Calculated properties

Ta2O5 (space group Pmm2); GGA-PBE; formation energy per atom -2.79 eV/atom [experiment: Ta2O5 (phase not stated): formation enthalpy = -489 kcal/mol (298 K)]
CaLi4Se2I2 (space group P4/mmm); PBE+D3; harmonic average of the effective mass of holes over crystal directions 0.602 m_0; G_Hill 11.90 GPa; E_VRH 31.03 GPa; stiffness matrix element C11 40.15 GPa; stiffness matrix element C12 21.57 GPa
Fe2Pt3Ni3 (space group Cmmm), +1.5% uniaxial strain along [010]; EAM (force field); energy difference ΔE with respect to the unstrained lattice 0.739 meV per atom; uniaxial stress (+ tensile, − compressive) 1.337 GPa
hcp In; GGA-PBE; lowest zone-centre optic mode frequency (negative when imaginary) 30.80 cm-1
RuLa2LiO6 (space group P2_1/c); vdW-DF2; largest on-site spin moment 1.807 μ_B [experiment: ordered moment = 2.2 μB (powder, for Ru, neutron diffraction)]
TaBiPb2O6 (space group Amm2), +1.12% shear strain between [001] and [100]; LDA; computed Eg^dir 1.605 eV
Heusler InNi2Ti, +0.75% biaxial strain in the (001) plane; GGA-PBEsol; average DOS within approximately ±0.2 eV of the Fermi level 0.868 states/eV per atom; mean carrier speed at the Fermi energy 2.804 10⁵ m/s; energy difference ΔE with respect to the unstrained lattice 0.688 meV per atom; direction-averaged in-plane stress σip (positive for tension) 1.069 GPa
tetragonal rutile SnO2, +2% biaxial strain in the (001) plane; HSE06@PBE; computed bandgap energy 2.79 eV [experiment: SnO2 (P42/mnm): band gap = 3.6 eV (n-type)]
WVC (space group Pmn2_1); MACE-MPA-0 (machine-learned potential); average volume per atom 11.8 Å³/atom
SnMo6S8 Chevrel phase; GGA-PBE (remark: doubtful); average DOS within approximately ±0.4 eV of the Fermi level 0.495 states/eV per atom
MoW2HfN4 (space group P-3m1), -1.5% biaxial strain in the (10-10) plane; r²SCAN; average volume per atom 10.3 Å³/atom
AlYLa2O6 (space group C2/m); r²SCAN; average electron effective mass 1.17 m_0
Ga2YLuO6 (space group P4/mmm); GGA-PBE; harmonic average of the effective mass of holes over crystal directions 0.797 m_0
Mo3TaS8 (space group Imm2), +3% biaxial strain in the (010) plane; rev-vdW-DF2; average volume per atom 19.0 Å³/atom
ordered Hf0.5Ti0.5SSe, ultrathin sheet, +2.4% uniaxial strain along a shortest lattice vector, other dimensions held; r²SCAN; energy difference ΔE with respect to the unstrained lattice 4.890 meV per atom; uniaxial membrane stress (negative in compression) 1.809 N/m
PdNi (space group R-3m); GGA-PBEsol; net magnetization 0.52 Bohr magnetons per atom
rock salt InN, on the lattice of ScN; optB86b-vdW; G_Hill 139.6 GPa; E_VRH 361.3 GPa; stiffness matrix element C11 493.0 GPa; stiffness matrix element C12 191.3 GPa; stiffness matrix element C44 132.6 GPa
ordered GaAs0.25Sb0.75 (space group Amm2), Amm2 order with 42% unlike pairs; GGA-PBE; E − E(Pmm2 ordering) 6.807 meV per atom
wolframite-type ScNbO4 (space group P2/c); GW (G0W0 from PBE); computed bandgap energy 5.21 eV [experiment: band gap = 4.8 eV (monoclinic wolframite-type, powder, UV-vis diffuse reflectance)]
ordered ZnSn0.5Ge0.5O3 (space group R3); GGA-PBE; cell parameter a 5.215 Å; lattice constant c 13.76 Å; mass per unit volume 6.427 g/cm³; nearest-neighbor distance averaged over all atoms 1.965 Å; d_min(Zn–first shell) 2.000 Å; first-shell Zn bond distance (max.) 2.018 Å
Nb2ZrHf2N5 (space group R3m); GGA-PBE (remark: doubtful: it includes the strain energy of another functional's geometry); formation energy per atom -1.44 eV/atom
BN (space group F-43m); GGA-PBEsol (remark: without LO-TO splitting); maximum zone-center phonon frequency (no LO-TO splitting) 1047 cm-1 [experiment: highest zone-centre phonon = 1056 cm⁻¹ (zinc blende (cubic), Raman scattering)]
Ga2AuCuSe4 (space group I-4); r²SCAN; computed Eg^dir 0.150 eV
Nb5HfN6 (space group C2/m), -3.6% uniaxial strain along [100]; RPBE; average DOS within approximately ±0.4 eV of the Fermi level 0.340 states/eV per atom